Computed values

Formula; Space group; System; Functional; Remark; Result; measured
InMn2CuS4; I-42m; -; LDA; -; "harmonic mean of the directional hole effective masses 1.546 m_e; maximum atom-resolved spin moment 4.488 μB"; -
HfFeHg4; F-43m; -; HSE06; -; maximum atom-resolved spin moment 3.270 μB; -
MnK2S2; Ibam; +0.75% uniaxial strain along [100]; LAK; -; maximum atom-resolved spin moment 4.367 μB; unstrained MnK2S2 (orthorhombic MnK2S2 type, Ibam): ordered moment = 2.279 μB (single crystal, for Mn, 4 K, single-crystal neutron diffraction)
BaPdGa; P21/c; -; r²SCAN; -; volume per atom 27 A^3/atom; -
Ga5InAsP5; P3m1; -; PET-MAD-S 1.6 (machine-learned potential); -; formation energy from the elements -0.5 eV atom⁻¹; -
ordered Sn0.5Ge0.0625Si0.4375; P-4; -; r²SCAN; doubtful: the gap is so narrow that the bands may be inverted; electron effective mass 0.28 m_e; -
Zn3Be3Se5Te; P3m1; -; HSE06; -; theoretical smallest direct gap 1.836 eV; -
Lu4SrBa2O9; R32; at 15 GPa; r²SCAN; -; theoretical smallest direct gap 3.663 eV; -
Lu3O4I; P4/mmm; -; PET-MAD-S 1.6 (machine-learned potential); -; "C44 15.57 GPa; Hill-averaged Poisson ratio 0.281"; -
tetradymite (Bi2Te2S); R-3m; +2.25% shear strain between [1-100] and [0001]; M06-SX; -; theoretical smallest direct gap 0.822 eV; unstrained Bi2Te2S (R-3m): band gap = 0.22 eV (polycrystal, from the Seebeck coefficient against temperature)
rutile MgF2; P42/mnm; +3% biaxial strain in the (110) plane, other dimensions held; r²SCAN+D3(BJ)-ATM; -; "average ε_∞ 1.940; long-wavelength index of refraction (isotropic average) 1.393"; "unstrained MgF2 (rutile, P42/mnm): electronic permittivity = 1.9; unstrained MgF2 (tetragonal, P42/mnm): refractive index = 1.38 (anisotropic)"
Ni2FeMg5O8; P4/mmm; -; PBEsol; not the ground state; "transverse elastic wave velocity in the polycrystal 4.459 km/s; Debye temperature Θ_D from the average sound velocity 701.8 K"; -
BiAgCuF8; Cm; -0.75% uniaxial strain along [100]; r²SCAN; -; "lattice parameter a 9.211 Å; b-axis length 7.137 Å; lattice parameter c 4.926 Å; mass density 5.533 g cm⁻³; average distance from each atom to its closest neighbor 1.956 Å; shortest F–neighbor distance in the first coordination shell 1.848 Å"; -
ordered Mg0.25Hg0.75S; R3m; +0.8% biaxial strain in the (0001) plane; AM05; -; "strain energy E_s 0.924 meV/atom; mean in-plane stress (negative in compression) 0.795 GPa"; -
Pt2Co9Fe; P3m1; -; EAM (force field); -; compression modulus 189 GPa; -
Zn2Fe3Ho; P6/mmm; -; LDA (VWN); -; "mean density of states in a window of roughly ±0.2 eV centred on E_F 3.044 states/eV per atom; degree of spin polarisation around E_F -80.80 %; maximum atom-resolved spin moment 3.519 μB"; -
Sr2LiAgP2; Pmm2; -; HISS+SOC; -; theoretical E_gap 0.7 eV; -
InAl3Sb3As; P3m1; -; PBEsol; without LO-TO splitting; maximum zone-center phonon frequency (no LO-TO splitting) 345 cm⁻¹; -
Ti4RuAu; P4/mmm; +3.6% uniaxial strain along [001]; LDA; doubtful; strain energy E_s 5.901 meV/atom; -
HgLi2GeTe2S2; C2; -; PBEsol; -; formation energy from the elements -0.6 eV atom⁻¹; -
HfSeHBr; R3m; -; rev-vdW-DF2; without LO-TO splitting; maximum zone-center phonon frequency (no LO-TO splitting) 1230 cm⁻¹; -
C24H20Si; P-421c; +1% biaxial strain in the (110) plane; r²SCAN+D3(BJ)-ATM; -; theoretical smallest direct gap 4.384 eV; -
Sn2Pb4S3Se3; Cm; -; MS-PBEl; doubtful: it includes the strain energy of another functional's geometry; formation energy from the elements -0.4 eV atom⁻¹; -
MoZr4N4; I4/m; +0.75% biaxial strain in the (001) plane; MS-PBEl; -; theoretical E_gap 0.0 eV; -